DFT results

MoWS4 (P-6m2) (+1.6% biaxial strain in the (0001) plane, other dimensions held) was studied in GLLB-SC, where its conduction-band effective mass equals 0.68 mₑ.

Within PBEsol, Au₂ZnSiS₄ (I4̄2m, no. 121) (under 6 GPa pressure) is found to have a V/N of 18.8 Å3/atom.

Within PET-OMAD-S (machine-learned potential), ordered Ga₀.₅Al₀.₅N (P3m1, no. 156) (-1.6% biaxial strain parallel to (0001)) is found to have a lowest zone-centre optic mode frequency (negative when imaginary) of 170.2 cm^-1.

As measured, SiC (R3m) has a volume of 10.35 Å³/atom (diffraction). carborundum (SiC) (P6̄m2, no. 187) was studied in PBEsol, where its V/N equals 9.0 Å3/atom.